ordered CaS0.5Se0.5 [P4/mmm, #123] (same cell size and shape as Sr2SSe) was studied in r2SCAN meta-GGA, where its mean distance to the nearest neighbour equals 3.084 Å and its mean distance from the Ca site to its 6 nearest neighbours equals 3.084 Å.
Al3BN2P2 [P-4m2, #115] was studied in r2SCAN meta-GGA (remark: without LO-TO splitting), where its highest zone-center phonon frequency equals 730 cm-1.
Ga3P2Sb [I-4m2, #119] (+2.4% (001) biaxial strain, out-of-plane dimension fixed) was studied in mBJ, where its calculated smallest direct gap equals 1.148 eV. Experiment gives Ga3P2Sb (alloy, F-43m) a band gap of 1.7 eV (film, spectroscopic ellipsometry).
Within r2SCAN meta-GGA, yttrium indium scandium telluride (YInSc2Te2) [P4mm, #99] ((001) plane strained biaxially by -0.8%) (remark: without LO-TO splitting) is found to have a highest zone-center phonon frequency of 265 cm-1.
copper cadmium gallium oxide (CuCd2GaO4) [I-42m, #121] was studied in optB86b-vdW (remark: doubtful: it includes the strain energy of another functional's geometry), where its formation energy equals -1.23 eV/atom.
Within r2SCAN0, SrSbBiO6 [P312] (+3% uniaxial strain along [11-20]) is found to have a calculated smallest direct gap of 4.250 eV.
ordered In0.25Ga0.75As [Pmm2, #25] was studied in HSE06 hybrid DFT, where its lattice constant a equals 4.087 Å, its lattice constant b equals 8.195 Å, its lattice constant c equals 5.789 Å, its density equals 5.341 g/cm³, its mean distance to the nearest neighbour equals 2.482 Å and its shortest distance from As to its first shell of neighbours equals 2.453 Å.
AgNCO [P21/m, #11] ((001) plane strained biaxially by -1%) was studied in r2SCAN+D3(BJ), where its lowest optical phonon at the zone centre (negative if imaginary) equals 29.26 cm⁻¹.
Cd2Ge2AsP2Sb [C2] was studied in GGA-PBEsol, where its volume equals 24.8 Å³/atom.
Sc3NiGa2Al3 intermetallic [P-62m, #189] was studied in SCAN, where its calculated band gap equals 0.00 eV.
manganese tin selenide (Mn2SnSe4) [Cmmm, #65] was studied in DFT-LDA, where its density of states within about 0.2 eV of the Fermi level equals 0.242 states/eV per atom and its largest spin moment on one atom equals 4.104 μB.
palladium lead fluoride (PdPbF6) [R-3m, #166] was studied in GGA-PBEsol, where its lattice constant a equals 7.300 Å, its lattice constant c equals 6.937 Å, its density equals 6.654 g/cm³ and its mean distance to the nearest neighbour equals 2.014 Å.